First-principles data

Q: What does MACE-MPA-0+D3(BJ) (machine-learned potential) give for rhombohedral AgBiPI in R3m?
A: The incompressibility is 42 GPa.

Q: What does DFT (LDA) give for rhombohedral Al2NP in R3m?
A: The elastic constant C44 is 54.13 GPa, the Voigt-Reuss-Hill Poisson ratio ν_VRH is 0.280, the Vickers hardness (empirical model) is 9.041 GPa, the polycrystalline longitudinal elastic wave velocity vl is 8.338 km/s, the aggregate shear-wave velocity VS is 4.612 km/s and the Debye temperature derived from elastic moduli is 626.0 K.

Q: What does mBJ give for Sc2O2Se in I4/mmm (at 5 GPa)?
A: The hole effective mass (harmonic mean over directions) is 0.532 m0.

Task: estimate the PET-OMat-S (machine-learned potential) result for trigonal Ti2CN in P3m1 (-2.4% [0001] uniaxial strain).
Answer: strain energy 7.404 meV per atom and axial stress under uniaxial loading (tensile positive) -9.900 GPa

Q: What does optB86b-vdW give for monoclinic HfTi3Si2Ge2 in Pm?
A: The volume is 16.0 A^3/atom.

Task: estimate the DFT (LDA) result for cubic MnCo3 in Pm-3m.
Answer: near-Fermi-level density of states (DOS, window half-width ≈ 0.2 eV) 1.951 states/eV per atom, mean carrier speed at the Fermi energy 2.169 10⁵ m/s and maximum site-projected spin moment 0.000 Bohr magnetons
In experiments on Co0.75Mn0.25 (alloy, Fm-3m), the ordered moment is 0.6 μB (for Co, average moment).

Q: What does EAM (force field) give for monoclinic CoPd2Ni in P2/m?
A: The lowest zone-center optical phonon frequency (negative if imaginary) is 83.15 cm⁻¹.

Task: estimate the DFT-PBEsol result for trigonal MgBe2P2 in P-3m1.
Answer: lowest zone-center optical phonon frequency (negative if imaginary) 161.9 cm⁻¹

Q: What does SevenNet-l3i5 (machine-learned potential) give for monoclinic Hf2V2Si3Ge in Pm?
A: The lowest zone-center optical phonon frequency (negative if imaginary) is 91.41 cm⁻¹.

Task: estimate the PBEsol+SOC result for PtAu in P4/mmm.
Answer: near-Fermi-level density of states (DOS, window half-width ≈ 0.2 eV) 0.727 states/eV per atom and mean carrier speed at the Fermi energy 5.135 10⁵ m/s

Task: estimate the HSE06@PBE result for trigonal ordered SnS1.5Se0.5 in P3m1 (at 0.5 GPa).
Answer: calculated Eg (direct) 1.712 eV

Task: estimate the DFT-PBE result for CuIn2Al3O8 in Cm (+1.6% biaxial strain in the (001) plane).
Answer: maximum site-projected spin moment 0.096 Bohr magnetons, strain energy 4.329 meV per atom and avg. in-plane stress (+ = tension) 3.791 GPa